Computed values

[GGA-PBEsol] TaNbS5 [Pm, No. 6]: enthalpy of formation = -0.7 eV/atom
[r²SCAN] Ti6Cd2P [P-62m, No. 189]: electronic density of states near the Fermi level (within about 0.2 eV) = 1.227 states/eV per atom
[PET-MAD-S 1.6 (machine-learned potential)] Sr2MgPBi [P4/mmm]: atomic volume = 33 A^3/atom
[r²SCAN] Rb2SrF2I2 [I4/mmm, No. 139] (remark: without LO-TO splitting): highest Γ-point phonon frequency = 285 cm^-1
[GGA-PBEsol] SrMoO4 [I41/a, No. 88], at 16 GPa (remark: doubtful): electron band mass = 3.07 m₀
[r²SCAN] W2B [I4/mcm], +5.4% shear strain between [001] and [100]: electronic density of states near the Fermi level (within about 0.2 eV) = 0.501 states/eV per atom, E_strained − E_unstrained = 18.57 meV per atom, shear stress τ = 9.001 GPa
[LDA] Cr2S3Se [P3m1, No. 156]: calculated lowest direct bandgap = 0.567 eV
[GGA-PBEsol] MnFe4Co4Ni [P4mm], +3% uniaxial strain along [110]: atomic volume = 11 A^3/atom
[GGA-PBEsol] Pd2Au3AgIn3 [P-62m], at 5 GPa: atomic volume = 17 A^3/atom
[r²SCAN] In5AlN3Sb3 [P3m1]: ρ = 6.146 g/cm3, mean nearest-neighbour distance = 2.362 Å, cell parameter a = 3.651 Å, lattice constant c = 23.60 Å, mean bond length between the Sb site and its 4 nearest neighbours = 3.017 Å
[PET-MAD-S 1.6 (machine-learned potential)] SrAuBi [P-6m2]: atomic volume = 30 A^3/atom [measured: SrAuBi (P63/mmc): volume = 28.80 Å³/atom (diffraction)]
[r²SCAN] SrNb2S6 [P-31m, No. 162]: calculated lowest direct bandgap = 1.303 eV
[AM05] rock-salt BaO [Fm-3m]: atomic volume = 21 A^3/atom
[r²SCAN] nickeline (NiAs), (0001) plane strained biaxially by +0.75% (remark: without LO-TO splitting): highest Γ-point phonon frequency = 290 cm^-1
[r²SCAN] CdP2 [Pna21], at 2 GPa: electron band mass = 0.49 m₀
[HSE] Hf2GeAs3 [P-4m2]: electronic density of states near the Fermi level (within about 0.2 eV) = 0.255 states/eV per atom
[GGA-PBEsol] Ni4CoCu3O8 [R-3m]: atomic volume = 10 A^3/atom
[r2SCAN+D3(BJ)] C10H6As4O4 [Fmmm, No. 69]: atomic volume = 15 A^3/atom
[HSE] FeMoO4 [Cmcm, No. 63], in the CuMoO4 lattice: maximum atom-resolved spin moment = 3.650 Bohr magnetons
[PBEsol+SOC] Mn2HfTeO8 [Cmmm], spins alternating (001) planes: maximum atom-resolved spin moment = 3.482 Bohr magnetons, maximum on-site orbital magnetic moment (absolute value) = 0.008 Bohr magnetons, ΔE vs. FM start = 147.5 meV per Mn atom
[PET-OMAD-S (machine-learned potential)] Cs2Hg2Se3 [C2/m, No. 12]: atomic volume = 35 A^3/atom
[rev-vdW-DF2] Ga2TeS [R3m, No. 160], under uniaxial strain of -1% in the [1-100] direction: E_strained − E_unstrained = 0.641 meV per atom, uniaxial stress σ (positive in tension) = -0.709 GPa
[rev-vdW-DF2] CuC2N3 [Cmcm], -1% uniaxial strain along [001] (remark: doubtful): harmonic mean of the directional hole effective masses = 1.023 m₀
[PET-OMAD-S (machine-learned potential)] Ag7Cu [Pmmm, No. 47] (remark: without LO-TO splitting): highest Γ-point phonon frequency = 197 cm^-1